Simulation summary

Calculations on paraguanajuatite (Bi₂Se₃) (+3% equibiaxial strain in (0001)) with PBE+D3(BJ) yield a volume of 29 Å³/atom. Experimentally, unstrained Bi2Se3 (R-3m) has a volume of 28.38 Å³/atom (diffraction).
Calculations on Be3InPSb2 (P-6m2) with DFT-PBE yield a volume of 20 Å³/atom.
With DFT-PBEsol, we obtain for La₂TiFeO₆ (R3̄) (-2% equibiaxial strain in (0001)) a volume of 12 Å³/atom.
With DFT (LDA), we obtain for Ni₂In₃ (P3̄m1) (+1% equibiaxial strain in (0001)) a volume of 17 Å³/atom. When unstrained Ni2In3 (P-3m1) is measured, the volume is 17.65 Å³/atom (diffraction).